formula, space group, system, experimental value, functional, remark, result
Pd3Ni5Si8, "Cm, No. 8", +3% uniaxial strain along [001], -, r2SCAN+rVV10, -, calculated band gap 0.00 eV
Ti3Co3GeSi2, "P-62m, No. 189", at 6 GPa, -, LDA, -, volume 12.1 Å³ per atom
CoNi2Si6, P-3m1, +1.5% biaxial strain in the (0001) plane, -, revPBE, -, "density of states within about 0.2 eV of the Fermi level 0.224 states/eV per atom; mean in-plane stress, positive in tension 4.495 GPa"
LMP, "Pnma, No. 62", +3% uniaxial strain along [001], -, PBEsol, not the ground state, calculated band gap 1.95 eV
Mg2Pb, Fm-3m, -, -, HSE06+D3(BJ), -, calculated band gap 0.23 eV
cubic perovskite KTO, -, +1.6% biaxial strain in the (111) plane, "unstrained KTaO3 (Pm-3m): smallest direct gap = 4.35 eV (single crystal, spectroscopic ellipsometry)", GW (G0W0 from LDA), -, calculated smallest direct gap 4.107 eV
CoTi, "Pm-3m, No. 221", on the lattice of CoFe, unstrained CoTi (Pm-3m): bulk modulus = 154 GPa, PBE, -, bulk modulus 281 GPa
Ta4O5S5, "P-1, No. 2", -, -, SevenNet-0 (machine-learned potential), -, energy of formation -1.66 eV per atom
RbLuAsI, "R3m, No. 160", at 1 GPa, -, PBE0@PBE, -, calculated smallest direct gap 3.444 eV
PtZn3SiS2, "R-3m, No. 166", -, -, LDA, -, density of states within about 0.2 eV of the Fermi level 0.485 states/eV per atom
A15 V3Pb, -, -, -, LDA, doubtful: it includes the strain energy of another functional's geometry, energy of formation 0.22 eV per atom
B1 scandium antimonide, -, -, -, PET-OMAD-S (machine-learned potential), without LO-TO splitting, top optical phonon 214 cm⁻¹
Zr2As3PS12, "Pm, No. 6", +1.5% shear strain between [001] and [010], -, PBE, -, mean distance to the nearest neighbour 2.186 Å; shortest distance from Zr to its first shell of neighbours 2.588 Å; longest distance from Zr to its first shell of neighbours 2.925 Å
Se3Cl2, P21/c, +2.4% uniaxial strain along [100], -, LDA, doubtful, mean electron mass 1.04 electron masses
LaYCu2Sb4, "P4mm, No. 99", +2.4% biaxial strain in the (110) plane, -, PBEsol, doubtful, energy relative to the unstrained cell 12.27 meV/atom
Y6ScInN8, "C2/m, No. 12", +1.5% uniaxial strain along [100], -, SCAN, -, calculated band gap 0.94 eV